Computed values

compound	space group	theory	computed energy band gap [eV]	measured
C$_{20}$H$_{24}$N$_{4}$O$_{8}$	P$\bar{1}$	HSE06	2.66	-
BiSnMoO$_{6}$	P4$_{2}$nm	HSE06	1.70	-
CdZnTeSe	I2$_{1}$2$_{1}$2$_{1}$	HSE06	1.64	-
Ag$_{2}$S	Ama2	HSE06	1.44	Ag2S (α): band gap = 1.0 eV (approximate)
Ta$_{4}$Fe$_{4}$Si$_{7}$	I4/mmm	HSE06	0.00	-
chiolite Na$_{5}$Al$_{3}$F$_{14}$	-	HSE06	9.18	-
Ca$_{2}$Ni$_{2}$Ga	C2/c	r²SCAN	0.00	-
C11H10BrN3O	P-1	r2SCAN+rVV10	3.53	-
Ba$_{2}$BiInS$_{5}$	Cmc2$_{1}$	HSE06	2.27	band gap = 1.55 eV
Cs$_{2}$Cu(SeO$_{4}$)$_{2}$·4H$_{2}$O	P2$_{1}$/c	r²SCAN	1.76	-
CeHS	P6$_{3}$/mmc	HSE06	2.06	-
Cs3Hg2MnCl9	R-3m	HSE06	2.23	-
Ba$_{2}$Ir$_{3}$O$_{9}$	I23	HSE06	0.00	-
NaNiRuF$_{6}$	C2/m	HSE06	2.52	-
perovskite MnTiO$_{3}$	-	HSE06	2.89	-
KGdTeSe	R3m	HSE06	2.08	-
CuRuF$_{7}$	Imma	HSE06	3.06	-
SnTaS$_{2}$	P6$_{3}$/mmc	HSE06	0.00	band gap = 0 eV (a metal, no gap)
C$_{12}$H$_{11}$NO$_{3}$	Pc	HSE06	4.15	-
C$_{5}$H$_{5}$NICl	P$\bar{1}$	HSE06	2.46	-
Cs$_{3}$AuH$_{4}$	Imm2	HSE06	2.52	-
FrCaBr$_{3}$	Pm$\bar{3}$m	HSE06	5.52	-
CeHfF7	P21	HSE06	4.80	-
Cs$_{2}$NbOF$_{5}$	I4mm	HSE06	6.39	-